First-principles data

Co4 Ge3 Si1 V4 (P-43m) by r²SCAN (remark: without LO-TO splitting) → highest optical phonon frequency at Γ 385 1/cm
La2Co2RhNi (C2/m) by GGA-PBEsol → mass density 9.555 g cm⁻³, ⟨dNN⟩ 2.682 Å, unit-cell edge length a 8.911 Å, unit-cell edge length b 5.001 Å, cell parameter along the c axis 5.238 Å, cell angle beta (conventional cell) 123.9 °
F4 H4 Mg1 Sr1 Zn2 (Cmmm) by HSE → frequency of the highest optical mode at Γ in the computed cell 1761 1/cm
Cu2 In1 O4 Sc1 (P-3m1) by GGA-PBEsol (remark: without LO-TO splitting) → highest optical phonon frequency at Γ 729 1/cm
AlN (Fm-3m), -3.6% biaxial strain in the (001) plane by r²SCAN → mass density 4.315 g cm⁻³, ⟨dNN⟩ 1.946 Å, shortest bond length from N to its first coordination sphere 1.946 Å, longest N bond length in the first coordination shell 2.082 Å, strain perpendicular to the (001) plane 3.132 %; vs experiment: unstrained AlN (point group 6mm, P63mc): density 3.26 g/cm³
zincblende gallium(III) antimonide, sheared by +1.2% between the [001] and [110] axes by r²SCAN (remark: without LO-TO splitting) → highest optical phonon frequency at Γ 225 1/cm; vs experiment: unstrained GaSb (zinc blende, F-43m): highest zone-centre phonon 225.6 cm⁻¹ (Raman scattering)
Cd1 Hf1 Na2 Se2 Te2 (Fmm2) by MACE-MPA-0 (machine-learned potential) → atomic volume 35.6 A^3/atom
As3 Ga5 In1 Sb3 (P3m1), +2.4% (0001) biaxial strain by DFT-LDA → calculated bandgap 0.00 eV
Fe2CoNiPd4P4 (I-42m), +4.5% shear strain between [100] and [001] by GGA-PBEsol → lowest zone-center optical phonon frequency (negative if imaginary) 67.38 1/cm
hexagonal diamond Si (P63/mmc), -1.5% biaxial strain in the (10-10) plane by PET-OMAD-S (machine-learned potential) → E(ε) − E(0) 5.107 meV atom⁻¹, avg. in-plane stress (+ = tension) -2.759 GPa
niobium metal (Nb) (Fddd) by optB88-vdW → lowest zone-center optical phonon frequency (negative if imaginary) 25.20 1/cm
antifluorite dilithium telluride, -0.5% (001) biaxial strain by PBEsol+D3(BJ) → E(ε) − E(0) 0.196 meV atom⁻¹, avg. in-plane stress (+ = tension) -0.285 GPa
Zr2CuPdAl2 (C2/m) by SevenNet-0 (machine-learned potential) (remark: without LO-TO splitting) → highest optical phonon frequency at Γ 363 1/cm
Cu1 F4 Mg1 (P2₁/c) by r2SCAN+SOC → maximum site-projected spin moment 0.785 Bohr magnetons, largest orbital moment magnitude on any atom 0.047 Bohr magnetons
Al3 Sr2 Zn1 (R-3m) by HSE (remark: doubtful: it includes the strain energy of another functional's geometry) → enthalpy of formation -0.23 eV/atom
B2 CoFe (Pm-3m), +1.2% biaxial strain in the (110) plane by HISS → calculated bandgap 0.00 eV; vs experiment: unstrained CoFe (phase not stated): band gap 0 eV (metallic, no gap)
Ge2 Pb1 Si8 Sn1 (P1), +2.4% (010) biaxial strain by r²SCAN → lowest zone-center optical phonon frequency (negative if imaginary) 63.48 1/cm
Ge2 Nb2 Y1 (I4/mmm) by mBEEF → DOS near EF (about ±0.2 eV) 0.284 states/eV per atom
Hg1 Pt1 Ti1 (P4/nmm), sheared by +1.2% between the [100] and [001] axes by HSE → calculated bandgap 0.00 eV
BeSe (P-3m1) by HSE06+D3 → calculated lowest direct bandgap 5.245 eV; vs experiment: BeSe (zincblende, F-43m): smallest direct gap 5.5 eV (direct gap at zone centre)
C1 N1 Ta1 V1 (P31m) by r²SCAN → enthalpy of formation -0.73 eV/atom
Al4PNSb2 (Amm2) by HSE → calculated bandgap 0.00 eV
Co2 Ni1 W1 (P4/mmm) by HSE (remark: doubtful: the average over energy may be far from the value at the Fermi level itself, and can even change the other way) → DOS near EF (about ±0.2 eV) 0.270 states/eV per atom
Ge1 Pd5 (R32) by SCAN+rVV10 → calculated bandgap 0.00 eV